Task: estimate the HSE06 result for Mg1 Sc2 Zr1 [P4/mmm] (remark: without LO-TO splitting).
Answer: highest zone-center phonon frequency 246 cm-1

Q: What does r²SCAN give for In2 O5 Se1 Sr3 [P4/mmm] (at the lattice parameters of Ba3In2O5Se) (remark: without LO-TO splitting)?
A: The highest zone-center phonon frequency is 654 cm-1.

Q: What does PBEsol give for Nb2V3Al [R-3m] (+2.4% biaxial strain in the (11-20) plane, other dimensions held) (remark: without LO-TO splitting)?
A: The highest zone-center phonon frequency is 417 cm-1.

Q: What does PET-OMAD-S (machine-learned potential) give for Ge4SnTe5 [Immm] (remark: without LO-TO splitting)?
A: The highest zone-center phonon frequency is 143 cm-1.

Task: estimate the PBEsol result for Al1 Bi1 Cd2 O6 [R3] (remark: without LO-TO splitting).
Answer: highest zone-center phonon frequency 594 cm-1

Q: What does SevenNet-l3i5 (machine-learned potential) give for Sr2ScNbO6 [R-3] (remark: without LO-TO splitting)?
A: The highest zone-center phonon frequency is 783 cm-1.

Task: estimate the LDA result for Sc2PBi [P63/mmc] (remark: doubtful: it relaxed to a cell whose proportions differ from the given one's by over 8%; without LO-TO splitting).
Answer: highest zone-center phonon frequency 348 cm-1

Q: What does r²SCAN give for rock-salt ScS [Fm-3m] (+3.6% uniaxial strain along [110], other dimensions held) (remark: without LO-TO splitting)?
A: The highest zone-center phonon frequency is 318 cm-1.

Q: What does PBEsol give for Hg1 Mg2 Te4 Zn1 [Pmm2] (ε_biax = -0.8% in the (100) plane) (remark: without LO-TO splitting)?
A: The highest zone-center phonon frequency is 263 cm-1.

Task: estimate the PET-OMAD-S (machine-learned potential) result for Be1 Cd2 S2 Se1 [I-4m2] (remark: without LO-TO splitting).
Answer: highest zone-center phonon frequency 504 cm-1

Task: estimate the PET-OMAD-S (machine-learned potential) result for titanium monoaluminide [P63/mmc] (remark: without LO-TO splitting).
Answer: highest zone-center phonon frequency 315 cm-1

Q: What does PBEsol give for BeSe [P42/mnm] (remark: without LO-TO splitting)?
A: The highest zone-center phonon frequency is 569 cm-1.
Experiment gives BeSe (F-43m) a highest zone-centre phonon of 501 cm⁻¹ (film, Raman scattering).

Task: estimate the r²SCAN result for Cd2 Hg2 S1 Se2 Te1 [Amm2] (remark: without LO-TO splitting).
Answer: highest zone-center phonon frequency 251 cm-1

Q: What does PBEsol give for Ca1 Cd1 Si1 [P63/mmc] (remark: without LO-TO splitting)?
A: The highest zone-center phonon frequency is 293 cm-1.

Task: estimate the PBEsol result for Ag1 Ga1 Pd1 [P-6m2] (at the lattice parameters of MgPdGa) (remark: without LO-TO splitting).
Answer: highest zone-center phonon frequency 201 cm-1

Task: estimate the BEEF-vdW result for C3 I1 N1 [P21/m] (remark: without LO-TO splitting).
Answer: highest zone-center phonon frequency 2256 cm-1

Q: What does rVV10 give for BiRhI6 [C2] (-1.5% uniaxial strain along [100]) (remark: without LO-TO splitting)?
A: The highest zone-center phonon frequency is 188 cm-1.

Task: estimate the PBEsol result for CdZrF6 [Fm-3m] (remark: without LO-TO splitting).
Answer: highest zone-center phonon frequency 637 cm-1

Task: estimate the HSE06 result for Lu1 Pt2 Si2 [I4/mmm] (at the lattice parameters of LuCr2Si2) (remark: without LO-TO splitting).
Answer: highest zone-center phonon frequency 461 cm-1

Q: What does MACE-MPA-0 (machine-learned potential) give for Ga2 N5 Y3 [R3m] (remark: without LO-TO splitting)?
A: The highest zone-center phonon frequency is 591 cm-1.

Task: estimate the LDA+U result for Hf1 O6 Sc2 Zn1 [R3] (remark: without LO-TO splitting).
Answer: highest zone-center phonon frequency 682 cm-1

Q: What does PET-OMat-S (machine-learned potential) give for C3 Mo2 W1 [Amm2] (remark: without LO-TO splitting)?
A: The highest zone-center phonon frequency is 649 cm-1.

Q: What does optPBE-vdW give for Au1 K1 Si2 [P4/mmm] (remark: without LO-TO splitting)?
A: The highest zone-center phonon frequency is 690 cm-1.

Task: estimate the rVV10 result for H2 I1 La1 [P-3m1] (shear strain of +5.4% between the [11-20] and [0001] directions) (remark: without LO-TO splitting).
Answer: highest zone-center phonon frequency 1023 cm-1